First-principles data

## indium(II) telluride, two-dimensional crystal, two monolayers in the same orientation, tellurium above tellurium
r2SCAN+D3(BJ) results
unit-cell edge length a: 4.308 Å
average nearest-neighbor distance: 2.813 Å
thickness t measured between outermost atomic centres: 15.33 Å
interlayer separation d (center to center): 9.789 Å

## SbBiSeTe2, two-dimensional crystal, two monolayers in the same orientation, tellurium above tellurium
PBE+D3(BJ) results
unit-cell edge length a: 4.213 Å
average nearest-neighbor distance: 3.010 Å
thickness t measured between outermost atomic centres: 18.12 Å
interlayer separation d (center to center): 10.93 Å

## ScVAlAs (scandium vanadium aluminum arsenide) (Pmn21, #31)
PBEsol results
unit-cell edge length a: 3.734 Å
b-axis length: 6.719 Å
lattice parameter c: 5.187 Å
crystal density: 5.048 g/cm3
average nearest-neighbor distance: 2.563 Å
mean separation ⟨d⟩ between aluminum and its 10 closest neighbors: 2.721 Å

## C15 MgZn2 (Fd-3m)
PBE results
unit-cell edge length a: 7.375 Å
crystal density: 5.135 g/cm3
average nearest-neighbor distance: 2.757 Å
mean separation ⟨d⟩ between magnesium and its 16 closest neighbors: 3.092 Å
measured: MgZn2 (η', distorted Ni2In (B8_2) type, P21/m): density 4.34 g/cm³ (density from lattice constants, precipitate in Al-Zn-Mg alloy, electron diffraction)

## HfZrN2 (hafnium zirconium nitride) (C2/m, #12)
PBEsol results
unit-cell edge length a: 10.60 Å
b-axis length: 3.199 Å
lattice parameter c: 5.549 Å
crystal density: 10.67 g/cm3
average nearest-neighbor distance: 2.248 Å
conventional unit-cell parameter β: 100.1 degrees

## BaSrZr2O6 (barium strontium zirconium oxide) (P4/mmm, #123)
PBE results
unit-cell edge length a: 4.205 Å
lattice parameter c: 8.410 Å
crystal density: 5.621 g/cm3
average nearest-neighbor distance: 2.267 Å
mean separation ⟨d⟩ between zirconium and its 6 closest neighbors: 2.103 Å

## RbAuTe (rubidium gold telluride) (Pmma, #51)
PBEsol results
unit-cell edge length a: 5.745 Å
b-axis length: 5.138 Å
lattice parameter c: 7.215 Å
crystal density: 6.394 g/cm3
average nearest-neighbor distance: 2.947 Å
mean separation ⟨d⟩ between rubidium and its 12 closest neighbors: 3.837 Å
measured: a = 5.936, b = 5.078, c = 7.205 Å (diffraction, on the paper's own axes)

## Ge4SSe3 (Pm)
rev-vdW-DF2 results
unit-cell edge length a: 4.371 Å
b-axis length: 3.840 Å
lattice parameter c: 10.88 Å
crystal density: 5.088 g/cm3
average nearest-neighbor distance: 2.543 Å
conventional unit-cell parameter β: 90.36 degrees

## Ga3PAsSb (P3m1, #156)
PBEsol results
unit-cell edge length a: 4.057 Å
lattice parameter c: 9.966 Å
crystal density: 5.106 g/cm3
average nearest-neighbor distance: 2.434 Å
mean separation ⟨d⟩ between gallium and its 4 closest neighbors: 2.489 Å

## BiSbSTe2, sheet, two layers, turned 180°, Te over Te
r2SCAN+D3(BJ) results
unit-cell edge length a: 4.191 Å
average nearest-neighbor distance: 2.925 Å
thickness t measured between outermost atomic centres: 17.35 Å
interlayer separation d (center to center): 10.14 Å

## B2S2Te, sheet, two layers, parallel, S over a deeper S
PBE+D3(BJ) results
unit-cell edge length a: 3.098 Å
average nearest-neighbor distance: 2.043 Å
thickness t measured between outermost atomic centres: 16.07 Å
interlayer separation d (center to center): 9.586 Å

## WSSe, two-dimensional crystal, untwisted bilayer, S facing a hollow of the other layer
PBE+D3(BJ) results
unit-cell edge length a: 3.218 Å
average nearest-neighbor distance: 2.454 Å
thickness t measured between outermost atomic centres: 9.523 Å
interlayer separation d (center to center): 6.261 Å

## GeSSe, two-dimensional crystal, two monolayers in the same orientation, selenium above selenium
PBE+D3(BJ) results
unit-cell edge length a: 3.510 Å
average nearest-neighbor distance: 2.480 Å
thickness t measured between outermost atomic centres: 8.743 Å
interlayer separation d (center to center): 5.837 Å

## plumbous bromide, two-dimensional crystal, bilayer, one layer rotated by 180°, Br over deeper-lying Br
rev-vdW-DF2 results
unit-cell edge length a: 4.408 Å
average nearest-neighbor distance: 3.057 Å
thickness t measured between outermost atomic centres: 9.747 Å
interlayer separation d (center to center): 6.356 Å

## platinum disulphide, two-dimensional crystal, two monolayers in the same orientation, sulfur above sulfur
PBE+D3(BJ) results
unit-cell edge length a: 3.537 Å
average nearest-neighbor distance: 2.389 Å
thickness t measured between outermost atomic centres: 8.455 Å
interlayer separation d (center to center): 5.974 Å

## Ga2SeS, two-dimensional crystal, two monolayers in the same orientation, sulfur above selenium
PBE+D3(BJ) results
unit-cell edge length a: 3.677 Å
average nearest-neighbor distance: 2.409 Å
thickness t measured between outermost atomic centres: 13.17 Å
interlayer separation d (center to center): 8.443 Å